DFT (PBEsol) run on tetragonal BeCdO2 (space group I-42d, tetragonal), uniaxial strain ε = +1% along [100] finished: volume = 10 Å^3/atom
r2SCAN-L run on cubic V6In2N (space group Fm-3m, cubic) finished: volume = 14 Å^3/atom
PET-OMAD-S (machine-learned potential) run on NaAg3ZrSe4 (space group P-43m), -1% biaxial strain in the (111) plane finished: volume = 27 Å^3/atom
r2SCAN-L run on hexagonal LaNi2Ga (space group P63/mmc, hexagonal) finished: volume = 18 Å^3/atom
r2SCAN meta-GGA run on orthorhombic BeZn3SeTeS2 (space group Pmm2, orthorhombic) finished: volume = 21 Å^3/atom
PET-OMat-S (machine-learned potential) run on ilmenite-type LN (space group R-3, rhombohedral) finished: volume = 12 Å^3/atom [measured: volume 11.26 Å³/atom (diffraction)]
DFT-LDA run on cotunnite-type calcium fluoride finished: volume = 12 Å^3/atom [measured: CaF2 (Fm-3m): volume 13.59 Å³/atom (diffraction)]
DFT (PBEsol) run on monoclinic Sc4CB (space group P2/m, monoclinic) finished: volume = 18 Å^3/atom
PET-OMat-S (machine-learned potential) run on hexagonal ZnNi2Cu3 (space group P6/mmm, hexagonal) finished: volume = 13 Å^3/atom
PET-OMat-S (machine-learned potential) run on tetragonal Mn2RuAl3 (space group P4/mmm, tetragonal) finished: volume = 13 Å^3/atom
DFT-LDA run on K2Al2Po3Te (space group Fmm2) finished: volume = 32 Å^3/atom
DFT (PBEsol) run on tetragonal ZrCuAl2 (space group P4/mmm, tetragonal) finished: volume = 16 Å^3/atom